First-principles data

## orthorhombic TaWMoN<sub>3</sub> [Pmn2<sub>1</sub>, #31], V<sub>Ta</sub><sup>0</sup> defect, calculated in a cell of 24 atoms
DFT-PBEsol results
density of states within about 0.4 eV of the Fermi energy: 0.339 states/eV per atom

## TlSe-type TlInTe<sub>2</sub>, (101) surface, t<sub>film</sub> = 10.9 Å
r²SCAN+rVV10 results
IP: 5.09 eV

## monoclinic Sn<sub>2</sub>GeN<sub>4</sub> [P2<sub>1</sub>/m, #11]
DFT-PBEsol results
remark: doubtful
directional harmonic mean hole mass ⟨1/m<sub>h</sub>*⟩⁻¹: 4.348 mₑ

## ThReB4 [Cmmm], (010) surface, 4.8 Å film
r²SCAN+SOC results
remark: doubtful: it includes the strain energy of another functional's geometry
specific surface energy: 2.49 J m-2

## monoclinic HfPtSe<sub>3</sub>Te [Pm, #6], I<sub>Se</sub> defect (site 1 of 3), dopant: I, 8.33%
r²SCAN+D3(BJ) results
density of states within about 0.4 eV of the Fermi energy: 0.297 states/eV per atom

## hexagonal NbSi<sub>2</sub>, (0001) surface, t<sub>film</sub> = 4.4 Å
DFT-r2SCAN results
remark: doubtful: it includes the strain energy of another functional's geometry
specific surface energy: 2.24 J m-2

## Al3P2As [Imm2], (100) surface, 3.9 Å film
PBE+D3(BJ) results
remark: doubtful: it includes the strain energy of another functional's geometry
specific surface energy: 0.93 J m-2

## tetragonal Zr<sub>2</sub>OsCu [P4/mmm, #123], (110) surface, t<sub>film</sub> = 4.6 Å
DFT-PBE results
work function φ: 3.86 eV

## tetragonal CaCd<sub>3</sub>Ge [P4/nmm, #129]
revPBE+D3(BJ) results
remark: doubtful: it includes the strain energy of another functional's geometry
ΔE<sub>f</sub>: -0.16 eV per atom

## BaSrSnTiO6 [Pmmm]
MACE-MPA-0 (machine-learned potential) results
K<sub>0</sub>: 149 GPa

## cubic Co [Fm-3m, #225], (311) surface, t<sub>film</sub> = 10.4 Å
DFT-PBEsol results
specific surface energy: 2.98 J m-2
measured: Co (Fm-3m): mean surface energy 1.95 J/m² (solid-vapour, near melting point)

## C [Ia-3]
DFT-r2SCAN results
theoretical lowest direct bandgap: 2.684 eV
measured: C (Fd-3m): smallest direct gap 7.3 eV (ultraviolet reflectance with Kramers-Kronig analysis)